At the DFT-r2SCAN level, Mg2TiSn (P4/mmm) shows a resistivity from phonons at 300 K (in the basal plane) of 17.18 μΩ cm, a resistivity from phonons at 300 K (along c) of 18.82 μΩ cm, an electron-phonon coupling constant λ of 0.205 and an electrons' mean free path at 300 K of 10.32 nm. According to DFT-r2SCAN, CaPb2AsBr2Cl (P4/mmm) (cell parameters taken from Pb2CaSbBr2Cl) (remark: without LO-TO splitting) has a highest zone-center phonon of 126 cm⁻¹. According to HISS, Al3RuTa2 (R-3m) has a volume of 15 Å³ per atom. At the Stillinger-Weber (force field) level, zinc-blende CdSe (F-43m) shows a volume of 28 Å³ per atom. Experiment gives CdSe (P63mc) a volume of 28.05 Å³/atom (diffraction).